Simulation summary

| compound | space group | case | measured | method | remark | result |
|---|---|---|---|---|---|---|
| Cu | - | - | plasma energy = 8.7 eV (Drude fit with constant interband permittivity) | DFT (PBEsol) | - | DOS near EF (about ±0.2 eV) 0.297 states/eV per atom; average electron speed at the Fermi level 10.96 10⁵ m/s; ħω_p (directional average) 9.106 eV; directionally averaged resistivity–mean free path product 6.541 10⁻¹⁶ Ω m² |
| Si2GeN4 | P21/m | ε_[100] = -2%, uniaxial | - | DFT (LDA) | doubtful | CBM effective mass 0.45 m₀ |
| In2GaAsSb2 | C2 | - | - | vdW-DF-cx | - | DOS near EF (about ±0.4 eV) 0.476 states/eV per atom |
| Pt2S2SeTe | P3m1 | - | - | rVV10 | - | minimum optical phonon frequency ω_min at the Γ point (imaginary modes negative) -202.7 1/cm |
| InGaS2 | Pmn21 | - | - | RPBE+D3 | - | mean atomic volume 22.6 Å³ per atom |
| Mg3Cd3SeTe5 | P3m1 | - | - | DFT (PBEsol) | - | θD from the mean sound velocity 169.2 K |
| HgNO3 | R3m | - | HgNO3 (P21): volume = 15.12 Å³/atom (diffraction) | DFT (PBEsol) | - | mean atomic volume 13.7 Å³ per atom |
| V3GeSe8 | - | 2D sheet, isotropic in-plane strain of +4.8% | - | DFT (LDA) | - | magnetic moment 0.04 μ_B/atom |
| Au9HgSn2 | C2 | biaxial ε∥ = +1%, (001) plane | - | DFT (LDA) | - | DOS near EF (about ±0.4 eV) 0.291 states/eV per atom |
| Bi2O2Se | I4/mmm | - | a = 3.88, c = 12.16 Å (tetragonal layered) | DFT (PBEsol) | - | a 3.877 Å; cell length c 12.15 Å; density 9.616 g/cm^3; avg. NN distance rNN 2.506 Å; shortest Se–neighbor distance in the first coordination shell 3.263 Å; longest Se bond length in the first coordination shell 3.877 Å |
| Nb2CoNiSi2 | R-3m | - | - | MACE-MPA-0 (machine-learned potential) | - | mean atomic volume 15.2 Å³ per atom |
| Si2C3 | R-3m | - | - | GFN1-xTB (tight binding) | - | DOS near EF (about ±0.2 eV) 0.203 states/eV per atom |
| TaNbCN | R3m | - | - | DFT (PBEsol) | - | DOS near EF (about ±0.2 eV) 0.292 states/eV per atom; average electron speed at the Fermi level 7.724 10⁵ m/s |
| Cs2KGaF6 | Fm-3m | - | - | PET-OMAD-S (machine-learned potential) | - | mean atomic volume 17.9 Å³ per atom |
| Li2CoOF3 | C2/m | - | - | DFT (r2SCAN) | - | magnetic moment 0.00 μ_B/atom |
| W3NbO8 | P2/m | - | - | DFT (LDA) | - | DOS near EF (about ±0.4 eV) 0.361 states/eV per atom |
| cubic GeTe | - | - | a = 6 Å (cubic rock-salt), density = 5.97 g/cm³ (NaCl type, solid at the melting point) | DFT (PBEsol) | - | a 5.903 Å; density 6.465 g/cm^3; avg. NN distance rNN 2.952 Å |
| ScLuAl2O6 | Pmma | under an applied pressure of 4 GPa | - | DFT (PBE) | - | mean atomic volume 9.7 Å³ per atom |
| Ge2SbGaTe5 | P3m1 | biaxial ε∥ = -2.4%, (0001) plane | - | rev-vdW-DF2 | - | DOS near EF (about ±0.2 eV) 0.349 states/eV per atom; strain energy 7.627 meV atom⁻¹; mean in-plane stress σ∥ (positive = tensile) -1.840 GPa |
| NbO2 | C2/m | ε_[001] = -4.5%, uniaxial | - | DFT (r2SCAN) | doubtful: the average over energy may be far from the value at the Fermi level itself, and can even change the other way | DOS near EF (about ±0.4 eV) 0.299 states/eV per atom |
| CaSrSn2O6 | P4/mmm | under an applied pressure of 4 GPa | - | PET-OMAD-S (machine-learned potential) | - | mean atomic volume 12.9 Å³ per atom |
| Li4PCl | R-3m | -4.5% biaxial strain in the (0001) plane, other dimensions held | - | HSE06@PBE | - | calculated energy band gap 1.39 eV |
| HgAlO2 | R-3m | under an applied pressure of 2 GPa | - | DFT (PBEsol) | - | relative volume change -1.451 % |
| Pd | - | - | shear modulus = 43 GPa (polycrystal), Young's modulus = 112 GPa (fcc, 298 K), C11 = 234.1 GPa (0 K, low-temperature limit), C12 = 176.1 GPa (fcc, 0 K), C44 = 71.7 GPa (single crystal, 300 K, adiabatic), Poisson's ratio = 0.39 (polycrystal, 295 K) | MEAM (force field) | - | G_VRH 49.76 GPa; Young's modulus (Voigt–Reuss–Hill average) 137.6 GPa; elastic stiffness coefficient c11 234.7 GPa; elastic stiffness coefficient c12 176.8 GPa; elastic stiffness coefficient c44 71.53 GPa; Poisson's ratio (Voigt–Reuss–Hill average) 0.383 |
| Cu2NiSn | Pmmn | - | - | DFT (PBEsol) | - | density 9.532 g/cm^3; avg. NN distance rNN 2.580 Å; a 4.276 Å; lattice constant b 5.230 Å; cell length c 4.744 Å; ⟨dNN⟩ (Cu site, 12-fold coordination) 2.654 Å |
| Ge9SnSi2 | Cm | +4.5% strain along the [010] axis, no transverse cell relaxation | - | DFT (PBEsol) | - | calculated energy band gap 0.00 eV |
| HSbTe3 | R-3 | - | - | vdW-DF-cx | - | DOS near EF (about ±0.2 eV) 0.513 states/eV per atom |
| tetragonal PbTiO3 | P4mm | +2% biaxial strain in the (001) plane, other dimensions held | - | r2SCANh | - | calculated Eg (direct) 4.027 eV |
| Al6N5Sb | P3m1 | - | - | DFT (LDA) | - | calculated energy band gap 0.00 eV |
| SrSnHf2O6 | P4/mmm | under an applied pressure of 4 GPa | - | HSE06@PBE | - | calculated Eg (direct) 4.171 eV |
| NiZnTe2 | R3m | - | - | MACE-MPA-0 (machine-learned potential) | - | ΔHf -0.23 eV atom⁻¹ |
| Pb2SSe | P4mm | - | - | DFT (LDA) | - | mean atomic volume 25.9 Å³ per atom |